Calculated properties

Ru2GeSi (P2_1, #4) / HSE06@PBE (remark: doubtful: the step to a band edge, which was taken from another method's bands, may not hold here) / calculated band gap: 0.23 eV [experiment: RuSi0.5Ge0.5 (alloy, P213): band gap 0.2 eV (electrical transport)]
HfPtSe4 (P2/m, #10), +0.5% (100) biaxial strain / rVV10 (remark: doubtful: the gap is so narrow that the bands may be crossed or inverted) / calculated band gap: 0.10 eV